1. Hg4TeSe3 (space group P-43m): DFT (PBE) volume per atom 32.3 Å³/atom
2. monoclinic BaTi₂O₅ (space group C2): hybrid DFT (HSE06) calculated E_gap 3.56 eV [expt.: band gap = 3.4 eV (single crystal, optical absorption edge)]
3. orthorhombic NbTi₃Si₂Ge₂ (space group Pmmm), +1% uniaxial deformation along [001]: DFT (LDA) average DOS within approximately ±0.2 eV of the Fermi level 0.623 states/eV per atom, E_strained − E_unstrained 0.652 meV/atom, longitudinal stress in uniaxial tension (+) or compression (−) 1.299 GPa
4. GeTiO3 (space group Amm2): DFT (r2SCAN) calculated E_gap 2.17 eV
5. tetragonal ZrS₂ (space group P4₂/nmc): HSEsol calculated minimum vertical band gap 1.635 eV
6. monoclinic LiBiHf₂O₆ (space group C2/m), biaxial ε∥ = -0.8%, (001) plane: DFT (PBE) hole effective mass mh* harmonically averaged over directions 2.117 m_0, E_strained − E_unstrained 1.029 meV/atom, average in-plane stress (σxx + σyy)/2 (tensile > 0) -1.114 GPa
7. LaNbO4 (space group I41/a), +1% biaxial strain in the (001) plane: rVV10 calculated E_gap 4.09 eV [expt.: LaNbO4 (C2/c): optical gap = 4.35 eV (from a fit that allows for excitons, at an unstated temperature, by diffuse reflectance, on a powder)]
8. trigonal TiMo₃Fe₈ (space group P3m1), -1.5% uniaxial deformation along [0001]: DFT (LDA) average Poisson strain 0.447 %